First-principles data

Crystal; Space group; Case; Functional; Remark; Result; observed
W2Mo4C5Si; P3m1; -; DFT (PBEsol); -; "min. optical phonon freq. at Γ (imag. as negative) 79.80 1/cm; e-ph resistivity at room temperature (I ∥ ab) 19.67 μΩ cm; c-axis resistivity due to electron-phonon scattering at room temperature 43.72 μΩ cm; λ 0.374; conduction-electron mean free path at room temperature 8.758 nm"; -
AuGaSn; F-43m; at the lattice parameters of NiGaSn; rev-vdW-DF2; -; "DOS near E_F (about ±0.2 eV) 0.259 states/eV per atom; average v_F 11.19 10⁵ m/s"; -
Ti2Cu2InGa; P-6m2; -; DFT (r2SCAN); -; volume per atom 15.4 A^3/atom; -
Y2CuAgSn; Amm2; -; DFT (PBEsol); -; volume per atom 21.7 A^3/atom; -
Cs2PbZn2Te4; C2/m; -; hybrid DFT (HSE06); -; calculated direct band gap 1.774 eV; -
Cs2AgInCl6 double perovskite; Fm-3m; -; hybrid DFT (HSE06); without LO-TO splitting; highest optical phonon frequency at Γ 281 1/cm; highest zone-centre phonon 298 cm⁻¹ (powder, Raman spectroscopy)
lonsdaleite silicon; -; -; DFT (r2SCAN); -; bulk modulus 97 GPa; Si (diamond, Fd-3m): bulk modulus 99 GPa
La2Ni2AsP; P-6m2; -; HISS; -; DOS near E_F (about ±0.2 eV) 0.134 states/eV per atom; -
BaZnOSe; Cmcm; -; DFT (PBEsol); -; E_f -1.80 eV atom⁻¹; -
Li3CoO4; Cmmm; at the lattice parameters of Li3IrO4; DFT (r2SCAN); -; "mean nearest-neighbour (NN) spacing 1.931 angstrom; average of the 6 shortest interatomic distances from the Co site 1.910 angstrom"; -
AgIBr6; Fm-3m; -; DFT (PBEsol); -; min. optical phonon freq. at Γ (imag. as negative) -32.75 1/cm; -
L12 trinickel silicide; -; sheared by +6.75% between the [110] and [001] axes; DFT (r2SCAN); -; "DOS near E_F (about ±0.2 eV) 0.543 states/eV per atom; average v_F 1.621 10⁵ m/s; E(ε) − E(0) 22.17 meV per atom; τ 10.14 GPa"; -
Ti6PdSb; Pm-3; -; rSCAN; -; calculated E_gap 0.00 eV; -
Ga4PAs2Sb; I-4; -; hybrid DFT (HSE06); -; volume per atom 23.6 A^3/atom; -
CdPb3Sn2Se4Te2; C2; -; HSE12s; -; volume per atom 29.5 A^3/atom; -
SrBeSi2As4; I-4; -; DFT (PBEsol); doubtful: it relaxed to a cell whose proportions differ from the given one's by over 8%; volume per atom 21.7 A^3/atom; -
SnCSi3; Cm; -; hybrid DFT (HSE06); -; E_f 0.34 eV atom⁻¹; -
Cd4SSe2Te; P2/m; -; DFT (PBEsol); -; bulk modulus 69 GPa; -
MgZr2Al; P4/mmm; -; SevenNet-l3i5 (machine-learned potential); -; volume per atom 20.7 A^3/atom; -
PbLaS2F; P4/nmm; -; PET-MAD-S 1.6 (machine-learned potential); -; volume per atom 24.3 A^3/atom; -
Zr2Hf3Ir; R-3m; at the lattice parameters of Zr2Ti3Ir; DFT (r2SCAN); -; "DOS near E_F (about ±0.2 eV) 0.738 states/eV per atom; isotropically averaged Drude plasma energy 3.665 eV; intraband plasma frequency ω_p (E ∥ ab) 3.395 eV; c-axis unscreened plasma energy 4.153 eV; ⟨ρλ⟩ (orientational average) 15.83 10⁻¹⁶ Ω m²; ρ_0λ within the basal plane 17.69 10⁻¹⁶ Ω m²"; -
Na2LaBiTeS3; Pm; +1% [001] uniaxial strain, lateral dimensions fixed; DFT-LDA; -; calculated direct band gap 1.867 eV; -
iron platinum; P4/nmm; -; DFT-LDA; -; calculated E_gap 0.00 eV; FePt (P4/mmm): band gap 0 eV (metallic, no gap)
La2PtAu; R-3m; -; PET-OMat-S (machine-learned potential); without LO-TO splitting; highest optical phonon frequency at Γ 123 1/cm; -